DFT results

Mn₃PtTe₄ [C2/m, monoclinic], no spin
functional: PBE
density of states within about 0.4 eV of the Fermi level: 1.110 states/eV per atom

SnSi₂CGe₂ [Imm2, orthorhombic], +0.8% uniaxial strain along [010]
functional: LDA
longest distance from C to its first shell of neighbours: 1.878 Å
mean transverse strain: -0.188 %

LiErSe₂ [R3̄m, rhombohedral]
functional: LDA
magnetic moment: 0.73 μB per atom

Ti₃C₂ MXene [P6₃/mmc, hexagonal], at 4 GPa
functional: PBEsol
volume: 11.7 Å³ per atom

VTi₂ZrN₄ [P2/m, monoclinic], +2% biaxial strain in the (010) plane
functional: WC
magnetic moment: 0.09 μB per atom

ordered Hf₀.₅Ti₀.₅VSi₂ [Pmmm, orthorhombic]
functional: PBEsol
formation energy: -0.43 eV per atom

BiVO₄ [P4/nbm, tetragonal]
functional: PBEsol
volume: 12.5 Å³ per atom
measured: BiVO4 (Pbcn): volume = 13.51 Å³/atom (diffraction)

Mo₂ReS₃Se₃, atomically thin sheet, +1.5% biaxial strain in its plane
functional: r2SCAN
remark: doubtful: the average over energy may be far from the value at the Fermi level itself, and can even change the other way
density of states within about 0.2 eV of the Fermi level: 0.354 states/eV per atom